According to MACE-MPA-0 (machine-learned potential), TiReCo₄ (#216) has a shear modulus (Hill average) of 97.56 GPa, a Young's modulus (Hill average) of 254.7 GPa, an elastic constant C11 of 328.6 GPa, an elastic constant C12 of 162.8 GPa, an elastic constant C44 of 108.8 GPa and a Poisson's ratio (Hill average) of 0.305.
According to PET-OMat-S (machine-learned potential), ordered Mg₀.₂Cd₀.₈S₀.₂Se₀.₈ (#160) has a shear modulus (Hill average) of 15.47 GPa, a Young's modulus (Hill average) of 41.70 GPa, an elastic constant C11 of 70.78 GPa, an elastic constant C12 of 35.20 GPa, an elastic constant C13 of 30.94 GPa and an elastic constant C33 of 75.72 GPa.
At the SevenNet-0 (machine-learned potential) level, Ag7Cd (Fm-3m) (on the lattice of Ag7In) shows a shear modulus (Hill average) of 14.69 GPa, a Young's modulus (Hill average) of 41.60 GPa, an elastic constant C11 of 95.49 GPa, an elastic constant C12 of 76.50 GPa, an elastic constant C44 of 19.67 GPa and a Poisson's ratio (Hill average) of 0.416.
According to MACE-MPA-0 (machine-learned potential), Mg₄La₄BiSb₃O₂ (#38) has a shear modulus (Hill average) of 28.71 GPa, a Young's modulus (Hill average) of 74.00 GPa, a Poisson's ratio (Hill average) of 0.289, a longitudinal speed of sound in a polycrystal of 3.952 km/s, a transverse speed of sound in a polycrystal of 2.153 km/s and an elastic Debye temperature of 247.5 K.
According to MACE-MPA-0 (machine-learned potential), SrCuMg₂F₈ (#65) has a shear modulus (Hill average) of 29.72 GPa, a Young's modulus (Hill average) of 77.40 GPa, a Poisson's ratio (Hill average) of 0.302, a longitudinal speed of sound in a polycrystal of 5.443 km/s, a transverse speed of sound in a polycrystal of 2.897 km/s and an elastic Debye temperature of 402.3 K.
At the PET-OMat-S (machine-learned potential) level, C15 NbCo₂ (#227) shows a shear modulus (Hill average) of 111.3 GPa, a Young's modulus (Hill average) of 282.2 GPa, an elastic constant C11 of 325.1 GPa, an elastic constant C12 of 140.8 GPa, an elastic constant C44 of 126.3 GPa and a Poisson's ratio (Hill average) of 0.267. In experiments on it, the Young's modulus is 290 GPa (nanoindentation).
At the PET-OMat-S (machine-learned potential) level, IrPd2 (I4/mmm) (on the lattice of CoPd2) shows a shear modulus (Hill average) of 106.0 GPa, a Young's modulus (Hill average) of 284.7 GPa, an elastic constant C11 of 439.7 GPa, an elastic constant C12 of 195.2 GPa, an elastic constant C13 of 266.2 GPa and an elastic constant C33 of 371.8 GPa.
At the MACE-MPA-0 (machine-learned potential) level, Ir₄Fe (#166) shows a shear modulus (Hill average) of 174.9 GPa, a Young's modulus (Hill average) of 448.6 GPa, an elastic constant C11 of 645.1 GPa, an elastic constant C12 of 243.8 GPa, an elastic constant C13 of 192.4 GPa and an elastic constant C33 of 560.0 GPa.